* Al5N2As3 in I-4m2: hybrid DFT (HSE06) theoretical E_gap 1.91 eV
* SnP in I4mm: hybrid DFT (HSE06) theoretical E_gap 0.00 eV
* Ca2FeN2 in C2/m: hybrid DFT (HSE06) (remark: not the ground state; doubtful) theoretical E_gap 0.61 eV
* Si3Ge11 in R3m: hybrid DFT (HSE06) theoretical E_gap 0.98 eV
* RuPt2 in C2/m: PBEsol+DMFT theoretical E_gap 0.00 eV
* Li2CdSiSe2STe in Cm, under biaxial strain of +1.6% in the (001) plane: hybrid DFT (HSE06) theoretical E_gap 2.38 eV
* rock-salt indium monotelluride, sheared by +1.5% between the [001] and [110] axes: WC theoretical E_gap 0.00 eV; vs expt.: unstrained InTe (I4/mcm): band gap 0.22 eV (polycrystal, optical absorption)
* CaMo2O4 in I41/amd: hybrid DFT (HSE06) theoretical E_gap 2.33 eV